DFT results

Within r2SCAN, Li2BeP2 (P-421m) is found to have a theoretical least direct gap of 1.83 eV.
Within HSE06, Bi7Se9Br3 (P3) is found to have a theoretical least direct gap of 1.72 eV.
YBeScO4 (Pnma, orthorhombic) was studied in HSE06, where its theoretical least direct gap equals 6.19 eV.
Y6PtI10 (P-1, triclinic) was studied in HSE06, where its theoretical least direct gap equals 1.22 eV.
LiAgCrF6 (P312, trigonal) was studied in HSE06, where its theoretical least direct gap equals 2.12 eV and its density equals 3.87 g/cm³.
LaScAl2O6 (C2/c, monoclinic) was studied in PBE, where its theoretical least direct gap equals 4.76 eV.
Within HSEsol, iodine monochloride (ICl) (P2_1/c, monoclinic) is found to have a theoretical least direct gap of 3.00 eV, a theoretical band gap with spin-orbit coupling of 2.81 eV, a density of 3.67 g/cm³ and an energy above competing phases of -12 meV/atom. Experiment gives it a density of 3.86 g/cm³ (293 K, approximate).
Within r2SCAN+rVV10, Na2NiO2 (Cmc21) (no spin) is found to have a theoretical least direct gap of 1.85 eV.
Within HSE06, RaHfF6 (R-3, rhombohedral) is found to have a theoretical least direct gap of 9.63 eV.
Within HSE06, CaLu2O2F4 (I4/mmm) is found to have a theoretical least direct gap of 6.40 eV, a density of 7.06 g/cm³ and an energy above competing phases of 31 meV/atom.
kyawthuite (bismuth antimonate) was studied in HSE06, where its theoretical least direct gap equals 4.56 eV.
K3Sb2(NO3)2F7 (C2/m, monoclinic) was studied in r2SCANh, where its theoretical least direct gap equals 4.70 eV, its theoretical band gap with spin-orbit coupling equals 4.68 eV, its density equals 3.43 g/cm³ and its energy above competing phases equals 121 meV/atom.
AgMoO2F4 (P-1, triclinic) was studied in HSE06, where its theoretical least direct gap equals 2.57 eV and its density equals 3.77 g/cm³.
Within r2SCAN+rVV10, double perovskite Cs2NaYBr6 is found to have a theoretical least direct gap of 4.69 eV.
lead(II) oxide (PbO) (Ibam, orthorhombic) was studied in HSE06, where its theoretical least direct gap equals 3.33 eV. In the lab, PbO (P4/nmm) shows a smallest direct gap of 2.84 eV (300 K, optical absorption).
orthorhombic Ca5Sb3 was studied in r2SCAN+rVV10, where its theoretical least direct gap equals 0.87 eV.
CdIn2Cl4 (I4/mmm) was studied in HSE06, where its theoretical least direct gap equals 3.27 eV.
holmium(III) oxide (Ho2O3) (C2/m, monoclinic) was studied in HSE06 (remark: 4f levels left out), where its theoretical least direct gap equals 5.84 eV. In the lab, Ho2O3 (Ia-3) shows a band gap of 5.42 eV.
Within HSE06, KLi2(OH)3 (P2_1/m, monoclinic) is found to have a theoretical least direct gap of 6.62 eV.
Within r2SCAN+U, BiCrIrO6 (P312) is found to have a theoretical least direct gap of 0.56 eV.
Within HSE06, CdClF (Imma, orthorhombic) is found to have a theoretical least direct gap of 4.75 eV.
LaTh2PS4 (Pmc2_1, orthorhombic) was studied in HSE06, where its theoretical least direct gap equals 0.94 eV.
Be4OF6 (P21) was studied in r2SCAN, where its theoretical least direct gap equals 9.15 eV.
Within HSE06, lutetium oxyfluoride (LuOF) (R-3m, rhombohedral) is found to have a theoretical least direct gap of 6.94 eV.